C2HCl5 [Pnma], +2.4% uniaxial strain along [001]
functional: SCAN0
computed direct band gap: 7.205 eV

Au5Cu3 [I4mm], at 8 GPa
functional: PBEsol
volume: 14.4 Å^3/atom

SrPtI6 [R-3m]
functional: LDA
remark: doubtful: the gap is so narrow that the bands may be crossed or inverted
computed band gap: 0.13 eV

C24H20Si [P-42_1c, No. 114], under biaxial strain of +0.5% in the (110) plane
functional: r2SCAN+D3(BJ)
direction-averaged hole mass m_h (harmonic mean): 2.705 m_e
elastic strain energy: 0.031 meV/atom
average in-plane stress (tensile positive): 0.077 GPa

Na2BeGeSb2 [P3m1]
functional: SCAN
volume: 25.5 Å^3/atom

CaRu2S5O [Cm, No. 8], +2% strain applied along the [100] axis
functional: PBEsol+DMFT
max. long-lived d moment (PM state): 0.201 μB
instantaneous d-shell moment (maximum over sites): 1.441 μB
effective mass enhancement: 1.257

NbVPd10 [C2/m, No. 12]
functional: PBEsol+DMFT
max. long-lived d moment (PM state): 1.539 μB
instantaneous d-shell moment (maximum over sites): 2.343 μB
effective mass enhancement: 1.917

Ba2RuPbS6 [P4/mmm, No. 123], 4 GPa
functional: WC
magnetic moment per atom: 0.30 μB per atom

Y2TiAg6 [P6/mmm, No. 191]
functional: PBEsol
remark: without LO-TO splitting
highest phonon wavenumber at q = 0 (without LO–TO splitting): 199 cm^-1

CrPd9Au2 [P4/mmm]
functional: PBEsol
volume: 14.8 Å^3/atom

C28H32CdO9 [C2, No. 5]
functional: HSE06+D3
computed direct band gap: 3.843 eV

InS [Pnnm, No. 58], -1.5% strain applied along the [100] axis
functional: PBEsol
remark: doubtful: it relaxed to a cell whose proportions differ from the given one's by over 8%
computed band gap: 0.69 eV
experimental value: unstrained InS (Pnnm): band gap 1.9 eV (single crystal, 300 K, optical measurements)

Ti4N3 [I4/mmm]
functional: SevenNet-0 (machine-learned potential)
compression modulus: 256 GPa

Li2InNiF8 [Cmmm, No. 65], 3 GPa
functional: r2SCAN
magnetic moment per atom: 0.08 μB per atom

WNiP [P-62m], -3.6% uniaxial strain along [0001]
functional: r2SCAN
lattice parameter along the a axis: 5.868 Å
unit-cell edge length c: 3.634 Å
theoretical density: 12.57 g/cm3
⟨d_NN⟩: 2.310 Å
shortest W–neighbor distance in the first coordination shell: 2.422 Å
d_max from W to its first coordination shell: 3.066 Å

PbSn2Mg2Te5 [I4mm, No. 107]
functional: r2SCAN
volume: 30.8 Å^3/atom

Fe2GaC [P6_3/mmc, No. 194]
functional: PBEsol
remark: not the ground state
ΔE_f: -0.11 eV atom⁻¹

Nb2WCo4Pt [Pmmm, No. 47]
functional: HSE06
computed band gap: 0.00 eV

β-cristobalite SiO2 [I-42d, No. 122], applied [100]–[001] shear of +4.5%
functional: r2SCAN
elastic strain energy: 2.587 meV/atom
shear stress: 1.231 GPa

TlAuSe [P4/nmm, No. 129]
functional: optB88-vdW
remark: doubtful: it relaxed to a cell whose proportions differ from the given one's by over 8%
lowest zone-centre optic mode frequency (negative when imaginary): -32.48 cm^-1

LiYbAu2P2 [P-3m1]
functional: PET-OMat-S (machine-learned potential)
lowest zone-centre optic mode frequency (negative when imaginary): 52.97 cm^-1

KInBr3 [R-3]
functional: r2SCAN
compression modulus: 16 GPa

TaNbZn4Tl2 [P4/mmm], +0.5% biaxial strain in the (110) plane
functional: PBEsol
average DOS within approximately ±0.4 eV of the Fermi level: 0.314 states/eV per atom
elastic strain energy: 0.464 meV/atom
average in-plane stress (tensile positive): 1.183 GPa

PdNi5 [P-62m, No. 189]
functional: SevenNet-0 (machine-learned potential)
lowest zone-centre optic mode frequency (negative when imaginary): 118.5 cm^-1